Computed values

Compound; Symmetry; System; Theory; Remark; Result; experimental value
Al5 Mn6 Si6; Pmm2, No. 25; -; Meep, on r2SCAN+rVV10; -; "extinction ratio of the wire-grid polariser at a wavelength of 365 nm 50.8 dB; WGP transmittance at 365 nm 58 %"; -
BeAl2SiN4; I-42m; -; DD-r2SCANH; -; DD-r2SCANH minimum direct gap minus fundamental gap 0.00 eV; -
Hf1 S1 Se1; P21/m, No. 11; -; r2SCAN+rVV10; -; calculated minimum direct band gap 1.20 eV; -
In1 Ir2 Sb1 Ta2; P-4m2, No. 115; -; hybrid DFT (HSE06); -; calculated minimum direct band gap 1.13 eV; -
Al1 Ge1 N1 O2 (111) surface; Cc, No. 9; -; DFT (r2SCAN); may be polar; surface energy σ 1.76 J/m²; -
B7 V3 (41-52) surface; P6/m, No. 175; -; DFT (r2SCAN); -; surface energy σ 2.78 J/m²; -
K1 Li1 Na1 P7; Pbca, No. 61; -; DFT (r2SCAN); -; "average sound velocity vm 1.63 km/s; max. P-wave velocity VP over all directions 4.24 km/s; minimum sound velocity over all directions 0.90 km/s; polycrystalline specific acoustic impedance ρv_L 5.1 MRayl; Cahill minimum thermal conductivity κ_min at room temperature 0.37 W/m·K"; -
VO2F; C2/m; -; r2SCAN+U; -; calculated band-gap energy 1.72 eV; -
α-MnTe; P63/mmc; -; r2SCAN+U; -; cell volume per atom 25.4 A^3/atom; volume = 25.08 Å³/atom (diffraction)
Mg4B6O12Te; I-43m; -; DFT (r2SCAN); -; "density ρ 3.36 g cm⁻³; energy above the convex hull of competing phases 17 meV/atom; cohesive energy (E_coh) 6.09 eV/atom"; -
Ta3 Ti1; R3m, No. 160; -; DFT (r2SCAN); -; B0 177 GPa; -
Ni3 O8 Pd1 (01-12) surface; R-3m, No. 166; spin polarization neglected; DFT (r2SCAN); may be polar; surface energy σ 1.51 J/m²; -
ordered Hf0.5Zr0.5N; R-3m, No. 166; -; DFT (r2SCAN); -; "shear modulus 161 GPa; E 404 GPa"; -
La2O2(CO3); Cmcm; -; hybrid DFT (HSE06); -; calculated minimum direct band gap 5.46 eV; -
S5 Sn4; I4/m, No. 87; -; r2SCAN+rVV10; -; magnetization M 0.00 μB per atom; -
Tl3LaS3; P21/m; (001) surface; r2SCAN+rVV10; -; VBM depth below vacuum 4.97 eV; -
Al3BS6; Pc; (010) surface; DFT (r2SCAN); -; surface energy σ 0.59 J/m²; -
Pt3 Ta1; Pmmn, No. 59; -; DFT (r2SCAN); -; magnetization M 0.00 μB per atom; -
As2 S4 Tm5 (100) surface; P2/m, No. 10; -; DFT (r2SCAN); -; surface energy σ 0.95 J/m²; -
F13 H8 K6 Mg7 Na1; Pmm2, No. 25; -; DFT (r2SCAN); -; "minimum splitting between the top two valence bands near the VBM 1.67 eV; depth of the highest opposite-spin valence state below the valence band maximum 0.00 eV"; -
ZrSi2-type HfSi2; -; spin-orbit: if heavy; Eliashberg theory (on r2SCAN's linear response, with PBEsol's spin-orbit correction); -; "superconducting Tc within the isotropic approximation to Eliashberg theory 0.0 K; anisotropic Eliashberg Tc with the r2SCAN functional (incl. SOC correction, if any) 0.0 K; electron-phonon coupling constant λ 0.26; α²F-weighted log-average phonon energy from r2SCAN, including any correction for SOC 23.6 meV; r2SCAN electronic specific heat coefficient γ, including any spin-orbit correction 1.96 mJ/(mol K²); λ⟨ω²⟩ (r2SCAN, with any SOC correction) 232 meV²"; -
O9 Ta2 Ti2 (001) surface; C2/m, No. 12; -; DFT (r2SCAN); -; surface energy σ 0.72 J/m²; -
alpha-SnO; P4/nmm; -; HSE06+D3; -; calculated band-gap energy 0.00 eV; band gap = 0.7 eV (indirect, approximate)
YTh2H6; P-62m; -; DFT (r2SCAN); -; magnetization M 0.00 μB per atom; -